DFT results

| formula | symmetry | method | resistivity ρ at 300 K [micro-ohm cm] | experimental value |
|---|---|---|---|---|
| rhombohedral Ti4C3N | R-3m | PBEsol | 13.4 | - |
| hexagonal Ru2B3 | P63/mmc | r2SCAN | 5.2 | - |
| rhombohedral Hf4CN3 | R-3m | r2SCAN | 16.1 | - |
| tetragonal Nb3Te2 | I4/mmm | r2SCAN | 35.5 | - |
| La4Bi3Te | I4/mmm | r2SCAN | 30.2 | - |
| Zr2CS MAX phase | P63/mmc | r2SCAN | 16.1 | resistivity 176 μΩ cm (211 MAX phase, hexagonal, ceramic, 99.2% dense, 293.15 K, four-probe) |
| monoclinic Ho2Sc3Se6 | C2/m | r2SCAN | 34.4 | - |
| monoclinic V6C5 | C2/m | r2SCAN | 30.5 | - |
| hexagonal LaRh3B2 | P6/mmm | PBEsol | 28.2 | - |
| monoclinic Sc6Te2S | P21/c | PBEsol | 176.2 | - |
| trigonal Y3As2Te | P-3m1 | r2SCAN | 19.9 | - |
| tetragonal YAu6Si2 | P4/mmm | r2SCAN | 24.0 | - |
| CsCl-type PdIn | - | PBEsol | 11.8 | - |
| Li3Cd | I4/mmm | PBEsol | 11.4 | - |
| Ca3MgH2 | Cmcm | r2SCAN | 29.1 | - |
| LaIrCu | Imma | r2SCAN | 46.7 | - |
| monoclinic Ti5VC5 | C2/m | r2SCAN | 32.8 | - |
| orthorhombic NdTh2As3 | Immm | r2SCAN | 16.9 | - |
| tetragonal Ni4Zn3Si | P4/mmm | PBEsol | 8.4 | - |
| tetragonal Mo3B2 | P4/mbm | r2SCAN | 21.5 | - |
| SrPd2Bi2 | P21/m | r2SCAN | 40.9 | - |
| tetragonal Sc2AlSi2 | P4/mbm | r2SCAN | 26.8 | - |
| orthorhombic Zr3ZnN | Cmcm | r2SCAN | 57.3 | - |
| orthorhombic Pr2Ni3Si5 | Ibam | r2SCAN | 24.2 | - |
| monoclinic Hf2ZrC2 | C2/m | r2SCAN | 20.6 | - |
| hexagonal Ti10Ga3As3 | P-62m | PBEsol | 68.2 | - |
| monoclinic Sc2Ti3Si4 | P21/c | r2SCAN | 64.6 | - |
| trigonal Y2MgAg3 | P-3m1 | PBEsol | 67.4 | - |
| CoPdAs4 | P2/m | r2SCAN | 37.8 | - |
| rhombohedral Y8ThN6 | R-3 | r2SCAN | 32.6 | - |
| hexagonal TmCd2 | P6/mmm | r2SCAN | 23.3 | - |
| orthorhombic Ti5ON4 | Immm | PBEsol | 24.5 | - |